Calculated properties

PET-OMat-S (machine-learned potential) run on AlB2-type MgB2 (space group P6/mmm), at 20 GPa finished: volume per atom = 9 Å3/atom; vs measured: MgB2 (P6/mmm) at ambient pressure: volume 9.68 Å³/atom (diffraction)